{"compound": "C2H2N2O", "space_group": "Pnma, no. 62", "method": "MACE-MPA-0+D3(BJ) (machine-learned potential)", "volume per atom [A^3/atom]": 11.7}
{"compound": "chalcopyrite copper gallium diselenide", "system": "(110) biaxial strain, ε = +1.6%", "method": "DFT-PBEsol", "volume per atom [A^3/atom]": 22.1, "measured": "unstrained CuGaSe2 (I-42d): volume = 21.76 Å³/atom (293 K, diffraction)"}